Simulation summary

According to DFT-r2SCAN, TiCu (Pmma) has an average DOS within approximately ±0.2 eV of the Fermi level of 0.706 states/eV per atom, an average Fermi velocity of 2.932 10⁵ m/s, a spin polarization ratio near the Fermi energy of 24.97 % and a highest spin magnetic moment among all atomic sites of 0.660 μ_B. According to DFT-PBEsol, ordered Sr0.5Ca0.5Ir2Ge2 (Cmmm) (+1% biaxial strain in the (001) plane) has an average DOS within approximately ±0.2 eV of the Fermi level of 0.274 states/eV per atom, an energy difference ΔE with respect to the unstrained lattice of 2.821 meV/atom and a mean in-plane stress (negative in compression) of 2.468 GPa. According to LDA (VWN), NiIn2 (Fm-3m) has an average DOS within approximately ±0.2 eV of the Fermi level of 0.445 states/eV per atom and an average Fermi velocity of 9.638 10⁵ m/s. According to WC, Zr2VIn3 (R-3m) has an average DOS within approximately ±0.2 eV of the Fermi level of 0.811 states/eV per atom, a spin polarization ratio near the Fermi energy of -1.17 % and a highest spin magnetic moment among all atomic sites of 1.034 μ_B. According to HSE12s, TaMo3N4 (P-3m1) has an average DOS within approximately ±0.2 eV of the Fermi level of 0.271 states/eV per atom. At the DFT-PBEsol level, HfZr2Ru3 (P4/mmm) (-4.5% uniaxial strain along [001]) shows an average DOS within approximately ±0.2 eV of the Fermi level of 0.333 states/eV per atom, an energy difference ΔE with respect to the unstrained lattice of 35.32 meV/atom and a uniaxial stress σ (positive in tension) of -15.56 GPa. At the DFT-r2SCAN level, HfW2VC4 (P4/mmm) (on the lattice of HfTa2VC4) shows an average DOS within approximately ±0.2 eV of the Fermi level of 0.469 states/eV per atom. According to DFT-r2SCAN, CaTiPt2Al (I-4m2) has an average DOS within approximately ±0.2 eV of the Fermi level of 0.820 states/eV per atom. According to r2SCAN+SOC, BaMg2Ge2 (I4/mmm) (on the lattice of BaMg2Au2) has an average DOS within approximately ±0.2 eV of the Fermi level of 0.505 states/eV per atom. According to DFT-r2SCAN, LaZn3Ga (I4mm) has an average DOS within approximately ±0.2 eV of the Fermi level of 0.379 states/eV per atom, a Drude plasma energy ħω_p averaged over directions of 5.377 eV, a free-carrier plasma energy in the ab plane of 5.289 eV, a free-carrier plasma energy in the c direction of 5.549 eV, an orientation-averaged ρλ product of 13.67 10⁻¹⁶ Ω m² and a ρλ figure of merit for basal-plane transport of 13.95 10⁻¹⁶ Ω m². At the DFT-r2SCAN level, Al2BiAsTe4 (P2/m) shows an average DOS within approximately ±0.2 eV of the Fermi level of 0.438 states/eV per atom. Experimentally, PdCoO2 (R-3m) has a plasma energy of 0.285 eV (along c, at room temperature, from a fit to reflectance spectra, on a single crystal) and a plasma energy of 4.09 eV (single crystal, in the basal plane, Drude fit to the optical conductivity). According to DFT-PBEsol, delafossite PdCoO2 (R-3m) has an average DOS within approximately ±0.2 eV of the Fermi level of 0.189 states/eV per atom, an average Fermi velocity of 4.493 10⁵ m/s, a Drude plasma energy ħω_p averaged over directions of 3.563 eV, a free-carrier plasma energy in the ab plane of 4.357 eV, an orientation-averaged ρλ product of 22.53 10⁻¹⁶ Ω m² and a ρλ figure of merit for basal-plane transport of 15.09 10⁻¹⁶ Ω m².